DFT results

Mo₃S₅Se₃V [P3m1, no. 156] was studied in r2SCAN+D3(BJ), where its lattice constant a equals 3.219 Å and its cell length c equals 25.02 Å.
Fe4Pt2Pd [I4mm] was studied in DFT-PBEsol, where its lattice constant a equals 2.784 Å, its cell length c equals 23.23 Å, its mass density equals 13.28 g/cm3, its average nearest-neighbor distance ⟨dNN⟩ equals 2.523 Å and its average distance from Pd to its 13 nearest neighbors equals 2.746 Å.
MgHoSn [I4/mmm] was studied in DFT-PBEsol, where its lattice constant a equals 4.371 Å, its cell length c equals 15.92 Å, its mass density equals 6.725 g/cm3, its average nearest-neighbor distance ⟨dNN⟩ equals 3.078 Å and its shortest nearest-neighbor distance equals 3.049 Å. In experiments on it, a = 4.358, c = 15.784 Å (powder X-ray diffraction).
O₈Rb [P-1, no. 2] was studied in rVV10, where its lattice constant a equals 5.201 Å, its unit-cell edge length b equals 5.279 Å and its cell length c equals 5.454 Å.
A Ga_Ge center in GeSi₅ [Amm2, no. 38] (1 out of 12) was studied in DFT-r2SCAN, where its lattice constant a equals 6.384 Å, its unit-cell edge length b equals 3.849 Å, its cell length c equals 20.06 Å, its average distance from the impurity site to the 4 nearest atoms equals 2.397 Å and its volumetric strain based on volume per atom equals -0.019 %.
Within DFT-r2SCAN, AlGa₃P₃Sb [Pmm2, no. 25] is found to have a lattice constant a of 3.980 Å, a unit-cell edge length b of 3.983 Å and a cell length c of 11.24 Å.
Within DFT-r2SCAN, SSe₂TeZn₄ [Amm2, no. 38] is found to have a lattice constant a of 4.043 Å, a unit-cell edge length b of 8.084 Å and a cell length c of 11.42 Å.
Within DFT-r2SCAN, CaO₆SnTe [P312, no. 149] is found to have a lattice constant a of 5.287 Å, a cell length c of 5.011 Å, a mass density of 5.234 g/cm3, an average nearest-neighbor distance ⟨dNN⟩ of 2.001 Å and an average distance from Te to its 6 nearest neighbors of 1.933 Å.
Within DFT-r2SCAN, a Li_Zn center in Al₂Ni₂Zn [P4/mbm, no. 127] (Li doping level: 12.5%) is found to have a lattice constant a of 6.713 Å, a cell length c of 2.825 Å, an average distance from the impurity site to the 14 nearest atoms of 2.820 Å and a volumetric strain based on volume per atom of 0.000 %.
CaLaMg₂ [Fm-3m, no. 225] was studied in DFT-PBEsol, where its lattice constant a equals 7.835 Å.
Within DFT-r2SCAN, AlAs₆In₆P [Imm2, no. 44] is found to have a lattice constant a of 4.247 Å, a unit-cell edge length b of 29.84 Å and a cell length c of 6.004 Å.
Within DFT-r2SCAN, As₅GaIn₆Sb₂ [Cm, no. 8] is found to have a lattice constant a of 7.565 Å, a unit-cell edge length b of 4.368 Å and a cell length c of 25.18 Å.
Within DFT-r2SCAN, bismuth substituting for aluminum in NiAs-type AlAs (x_Bi = 6.25%) is found to have a lattice constant a of 3.788 Å, a cell length c of 6.038 Å, an average distance from the impurity site to the 6 nearest atoms of 2.823 Å and a volumetric strain based on volume per atom of 3.702 %.
A Sn_Si center in LaMgRhSi₂ [I-4m2, no. 119] (1 out of 10) was studied in DFT-r2SCAN, where its lattice constant a equals 4.201 Å, its cell length c equals 10.95 Å, its average distance from the impurity site to the 5 nearest atoms equals 2.717 Å and its volumetric strain based on volume per atom equals 2.537 %.
Within DFT-r2SCAN, a Fe_Ni center (8-fold site) in Ni₅Si₃ [P6₃/mcm, no. 193] (1 out of 20) is found to have a lattice constant a of 6.621 Å, a cell length c of 4.676 Å, an average distance from the impurity site to the 8 nearest atoms of 2.340 Å and a volumetric strain based on volume per atom of -0.153 %.
Within DFT-r2SCAN, a Mo_W center in O₆WY₂ [P4₂/mnm, no. 136] (1 out of 4) is found to have a lattice constant a of 4.960 Å, a cell length c of 9.918 Å, an average distance from the impurity site to the 6 nearest atoms of 1.928 Å and a volumetric strain based on volume per atom of -0.128 %.